Calculated properties

| Formula | Space group | Case | lab value | Method | Volume [Å3/atom] |
|---|---|---|---|---|---|
| Ta5NiGaP | Fmmm | spin polarization neglected | - | r2SCAN | 15.7 |
| Ti3Ni4Be5 | C2/m | - | - | r2SCAN | 10.8 |
| Sr2YNbO6 | P21/c | - | volume = 14.05 Å³/atom (293 K, diffraction) | HSE06 | 14.0 |
| Co6NiPt | P-6m2 | - | - | r2SCAN | 11.4 |
| Ta3Nb7Si4B2 | Cm | - | - | PBE | 15.2 |
| Na2TlVO4 | I-42m | - | - | r2SCAN+rVV10 | 15.1 |
| Ta3NbSiTe4 | Pbam | - | - | r2SCAN+rVV10 | 26.2 |
| WTc3N3Cl9 | Cm | - | - | r2SCAN+U+rVV10 | 20.5 |
| Cr2F5 | C2/c | - | volume = 12.85 Å³/atom (diffraction) | r2SCAN+rVV10 | 12.4 |
| SrCaAg2P2 | Pnnm | - | - | HSE06 | 22.3 |
| WNiP | Pnma | - | - | r2SCAN | 12.2 |
| KCuFe2O4 | P-3m1 | - | - | r2SCAN+U | 12.0 |
| Mn2Co3NiGe2 | I-42d | - | - | r2SCAN | 11.8 |
| ZnWTe2Cl2 | P3m1 | - | - | r2SCAN+D4 | 24.1 |
| Ba2SrNb2O8 | C2/m | - | - | r2SCAN | 16.7 |
| Li2CoSiO4 | P21 | - | - | r2SCAN+U | 10.3 |
| Sc6Ir2Al | Immm | - | - | r2SCAN | 20.9 |
| Na2PdH4 | I4/mmm | - | - | r2SCANh | 12.9 |
| BaAl4 | I4/mmm | - | - | r2SCAN | 23.6 |
| tetragonal KBiTi2O6 | P4mm | - | - | r2SCAN | 11.9 |
| Ta2NiOs | Fm-3m | - | - | r2SCAN | 15.2 |
| Cs2CaF4 | I4/mmm | - | - | r2SCAN | 21.4 |
| CuPtF6 | P-1 | - | - | PBE | 13.2 |
| CaMgFe4P4 | P4/mmm | - | - | r2SCAN+rVV10 | 13.3 |
| Cs4HfSe4 | P-421c | - | - | PBE | 45.0 |
| chalcopyrite CuInS2 | I-42d | - | volume = 21.22 Å³/atom (diffraction) | HSE06 | 21.6 |
| Hf(SO4)(TeO3) | P3 | - | - | r2SCAN+rVV10 | 15.2 |
| TaFe4Ge2 | R3m | - | - | PBE | 13.2 |
| Li6Zn3P4S16 | P1 | - | - | r2SCAN | 20.9 |
| Sr2Fe(CN)2 | I4/mmm | - | - | r2SCAN | 17.0 |
| Mn2Be2Al | I4/mmm | - | - | r2SCAN | 12.4 |
| LiAg2O4 | P2/m | - | - | r2SCAN+rVV10 | 11.6 |